## BiTaSe4 [Cmmm, No. 65]
GGA-PBEsol results
density: 7.104 g/cc
⟨dNN⟩: 2.596 Å
cell length a: 9.262 Å
unit cell dimension b: 9.362 Å
c lattice constant: 3.805 Å
mean bond length between the Ta site and its 6 nearest neighbours: 2.557 Å

## Ni3Fe [Pmmn, No. 59]
r2SCAN+rVV10 results
total magnetic moment per atom: 1.29 μ_B/atom
experiment: Fe0.25Ni0.75 (Pm-3m): saturation moment per atom = 1.22 μB (single crystal, 300 K, atomically ordered, volume magnetization)

## MgZnO2 [P4/mmm], +1% biaxial strain in the (001) plane
GW (G₀W₀@PBE) results
calculated electronic band gap: 2.76 eV
experiment: MgZnO2 (alloy, P63mc): band gap = 4.5 eV (film)

## Li2BaTa2O7 [I4/mmm, No. 139], -1.5% axial strain in the [110] direction
SCAN results
electron band mass: 0.44 m_0

## ZnGa2S4, 2D slab
GGA-PBEsol results
mean 2D Young's modulus: 117.4 N/m

## TiO2 [P42/nmc]
CHGNet 0.3.0 (machine-learned potential) results
average volume per atom: 10.4 Å3/atom
experiment: TiO2 (P42/mnm): volume = 10.38 Å³/atom (diffraction)

## BaGeF6 [R-3m, No. 166], +0.8% (0001) biaxial strain
GGA-PBE results
strain along the (0001) plane normal: -0.425 %

## Ba3Ti2PbO9 [Cmmm, No. 65]
r2SCAN+rVV10 results
remark: doubtful: it includes the strain energy of another functional's geometry
E_f: -3.01 eV per atom

## W2S3Se [P-3m1, No. 164]
rev-vdW-DF2 results
remark: doubtful: it includes the strain energy of another functional's geometry
E_f: -0.91 eV per atom

## PdNi3Ge2Si2 [Pm], +3% uniaxial strain along [001], other dimensions held
GGA-PBEsol results
⟨dNN⟩: 2.340 Å
distance from silicon to the closest atom in its first coordination shell: 2.306 Å
longest Si–X distance (X = first-shell neighbor): 2.855 Å

## WSi2C3 [P3m1]
GGA-PBEsol results
remark: doubtful: the average over energy may be far from the value at the Fermi level itself, and can even change the other way
mean density of states in a window of roughly ±0.4 eV centred on EF: 0.302 states/eV per atom

## AlI3, sheet
GGA-PBE results
E_vac − E_VBM: 6.22 eV

## LaLuY2O6 [P3m1, No. 156], -2.25% (0001) biaxial strain
PW91 results
remark: doubtful: it includes the strain energy of another functional's geometry
E_strained − E_unstrained: 17.20 meV atom⁻¹

## Li12Mn4SO11 [Amm2, No. 38], +3% (010) biaxial strain
GGA-PBEsol results
remark: not the ground state
calculated electronic band gap: 0.00 eV

## SbBN2 [P3m1, No. 156]
SCAN results
remark: doubtful: it includes the strain energy of another functional's geometry
E_f: 0.38 eV per atom

## B2NP [P3m1]
HSE06 hybrid DFT results
calculated smallest valence-to-conduction band gap at the same k-point: 1.824 eV